In the lab, Ca2InN (Cmcm) shows a volume of 22.16 Å³/atom (diffraction). With r²SCAN, we obtain for Ca2InN [Cmcm] a volume of 21.9 Å³/atom.

As measured, Ba3(UO2)2(As2O7)(AsO4)2 (C2/c) has a volume of 15.69 Å³/atom (293 K, diffraction). With r2SCAN+rVV10, we obtain for Ba3(UO2)2(As2O7)(AsO4)2 [C2/c, No. 15] a volume of 15.5 Å³/atom.

Calculations on Dy2O2(CN2) [P-3m1, No. 164] with r2SCAN+rVV10 yield a volume of 13.7 Å³/atom.

Calculations on Ti4CO [I-4m2, No. 119] with r²SCAN yield a volume of 12.9 Å³/atom.

With r2SCAN+rVV10, we obtain for Cd2Ge2As3N [C2] a volume of 21.3 Å³/atom.

Calculations on Y5GaSe5 [C2/m, No. 12] with r2SCANh yield a volume of 26.7 Å³/atom.

Calculations on Pd2ZrIn [Fm-3m, No. 225] with r²SCAN yield a volume of 17.8 Å³/atom.

Calculations on Na3VO3S [R3c, No. 161] with r²SCAN yield a volume of 15.8 Å³/atom.

With r²SCAN, we obtain for Hg8Cd7PtO16 [C2/m, No. 12] a volume of 15.5 Å³/atom.

With r²SCAN, we obtain for ordered Ta0.75Nb0.25VO5 [Pm, No. 6] a volume of 16.4 Å³/atom.

With r²SCAN, we obtain for ScPt12 [R-3] (no spin) a volume of 15.5 Å³/atom.

Calculations on Cr(BF4)F [C2/c, No. 15] with r2SCAN+U yield a volume of 13.7 Å³/atom.

Measurements on Mn5Si3O12 (Ia-3d) find a volume of 10.40 Å³/atom (diffraction). With r²SCAN, we obtain for Mn5Si3O12 [C2/c, No. 15] a volume of 10.3 Å³/atom.

With HSEsol, we obtain for Cs16NaAg7Nd8Br48 [Fm-3m] a volume of 36.3 Å³/atom.

Calculations on YbNiH3 [Pm-3m, No. 221] with r²SCAN yield a volume of 8.5 Å³/atom.

With r²SCAN, we obtain for Hf2GaC [P63/mmc, No. 194] a volume of 16.2 Å³/atom.

In the lab, ZrIr (Pm-3m) shows a volume of 18.26 Å³/atom (diffraction). With r²SCAN, we obtain for ZrIr [Cmcm, No. 63] a volume of 18.3 Å³/atom.

Experimentally, RbLiS (P4/nmm) has a volume of 23.67 Å³/atom (diffraction). With r²SCAN, we obtain for RbLiS [P4/nmm, No. 129] a volume of 23.6 Å³/atom.

With r2SCANh, we obtain for AgGa(SO4)2 [C2/m, No. 12] a volume of 12.3 Å³/atom.

With r²SCAN, we obtain for RuTe8S7O32 [P1, No. 1] a volume of 15.4 Å³/atom.

With HSE, we obtain for La2ZnPdO6 [R-3, No. 148] a volume of 12.3 Å³/atom.

Calculations on AgMgInTe3 [C2221, No. 20] with r2SCAN+rVV10 yield a volume of 33.4 Å³/atom.

With r²SCAN, we obtain for La2Ag5Al5 [Pmmm, No. 47] a volume of 20.0 Å³/atom.

With r²SCAN, we obtain for Mg5AgGa2 [Pbam, No. 55] a volume of 19.2 Å³/atom.

In experiments on SrBiO3 (P21/c), the volume is 15.38 Å³/atom (diffraction). Calculations on SrBiO3 [P21/c] with HSE yield a volume of 15.4 Å³/atom.

With r²SCAN, we obtain for BiPd2Te3 [P-3m1, No. 164] a volume of 25.7 Å³/atom.

With GGA-PBEsol, we obtain for NaIrO3 [Cmcm, No. 63] a volume of 11.2 Å³/atom.

Calculations on HgIn4P4S [R3m, No. 160] with HSE yield a volume of 25.8 Å³/atom.

Calculations on LiMgIrAl [F-43m, No. 216] with r²SCAN yield a volume of 14.4 Å³/atom.

Calculations on Rh3Pd [P4/mmm, No. 123] with r²SCAN yield a volume of 14.0 Å³/atom.

With r2SCAN+rVV10, we obtain for CsThSe2 [P63/mmc, No. 194] a volume of 33.2 Å³/atom.

In experiments on LuIrGe (Pnma), the volume is 17.65 Å³/atom (diffraction). Calculations on LuIrGe [Pnma, No. 62] with r²SCAN yield a volume of 17.8 Å³/atom.